Th3P4-type La3S4: theory against experiment

Formation energy. Calculations give -2.429 eV/atom with HSEsol, -2.335 eV/atom with vdW-DF2, -2.289 eV/atom with revTPSS, -2.469 eV/atom with r²SCAN, -2.241 eV/atom with PBEsol, -2.313 eV/atom with optB86b-vdW, -2.371 eV/atom with HSE06, -2.292 eV/atom with LDA, -2.201 eV/atom with BLYP, -2.075 eV/atom with RPBE, -2.175 eV/atom with PBE, -2.219 eV/atom with BEEF-vdW, -2.391 eV/atom with PBE0 and -2.327 eV/atom with MS2. Experiment gives -401 kcal/mol, or -2.48 eV/atom (formation enthalpy, 298 K).

Bulk modulus. Calculations give 92.1 GPa with LDA, 70.4 GPa with PET-OMat, Reuss's bound at 300 K, on a structure that the potential relaxed and DFT didn't, 83.5 GPa with r2SCAN+rVV10, 74.7 GPa with PBE, 84.96 GPa with PBEsol, 92.9 GPa with HSE06+D3, 78.9 GPa with r²SCAN, 83.1 GPa with vdW-DF3-opt2, 83.2 GPa with r2SCAN+D3, 79.1 GPa with optB88-vdW, 66.4 GPa with revPBE, 62.7 GPa with vdW-DF2, 83.8 GPa with HSE06 and 72.6 GPa with r2SCAN, Reuss's bound at 300 K. Experiment gives 71.3 GPa (experimental value quoted in Table 1).

Cohesive energy. Calculations give 5.84 eV/atom with r²SCAN, 6.07 eV/atom with r2SCAN+rVV10 and 5.74 eV/atom with PBE. Experiment gives 971.2 kcal/mol, or 6.016 eV per atom.

Thermal expansion at 300 K. Calculations give 15.3 10⁻⁶/K with PBEsol and 14.1 10⁻⁶/K with PBEsol, quasi-harmonic to first order. Measurements give 11.4 10⁻⁶/K.

Volume. Calculations give 22.3 Å³/atom with LDA, 22.8 Å³/atom with PBEsol, 23.88 Å³/atom with PBE, 24.61 Å³/atom with RPBE, 24.39 Å³/atom with revPBE, 23.99 Å³/atom with r²SCAN, 23.58 Å³/atom with r2SCAN+D3, 25.51 Å³/atom with BLYP, 23.64 Å³/atom with HSE06, 23.67 Å³/atom with r2SCAN+rVV10, 23.83 Å³/atom with r2SCAN0, 23.37 Å³/atom with optB86b-vdW, 23.65 Å³/atom with PBE0 and 23.86 Å³/atom with optB88-vdW. Measurements give 23.76 Å³/atom (diffraction) and 23.52 Å³/atom (diffraction).

Resistivity at 300 K. Calculations give 356.6 μΩ cm with phonons alone in r2SCAN, at 300 K, 359.6 μΩ cm with r²SCAN and 238.3 μΩ cm with PBEsol. In the lab it is 350 μΩ cm (cubic, 300 K).

Grüneisen parameter at 300 K. Calculations give 2.01 with PBEsol, quasi-harmonic to first order. Experiment gives 1.32 (295 K, experimental thermodynamic value from Fütterer et al. 1988).

Superconducting temperature. Calculations give 16.2 K with isotropic Eliashberg theory in r2SCAN, 13.7 K with anisotropic Eliashberg theory in PBEsol, 16 K with r²SCAN, 15 K with r2SCAN, by McMillan's formula, 17 K with r2SCAN, by Allen and Dynes formula, 13.1 K with isotropic Eliashberg theory in PBEsol and 16.6 K with anisotropic Eliashberg theory in r2SCAN. Experiment gives 8.3 K (single crystal, ambient pressure, sample with steepest pressure dependence), 8.2 K (Th3P4 type), 8.25 K (γ, Th3P4 type, stoichiometric composition) and 8.06 K (Th3P4 type).

Debye temperature. Calculations give 257 K with r²SCAN and 311.6 K with PBEsol. Experiment gives 227 K (calorimetric, low-temperature heat capacity).

Lattice constant a. Calculations give 8.61 Å with PBEsol, 8.799 Å with BEEF-vdW, 8.832 Å with RPBE, 8.637 Å with vdW-DF-cx, 8.744 Å with PBE, 8.629 Å with HSEsol, 8.602 Å with revPBE+D3, 8.698 Å with MS2, 8.874 Å with B3LYP, 8.758 Å with r²SCAN, 8.715 Å with HSE06, 8.548 Å with LDA, 8.716 Å with PBE0 and 8.621 Å with AM05. In the lab it is 8.748 Å (Th3P4 type), 8.72 Å and 8.73 Å.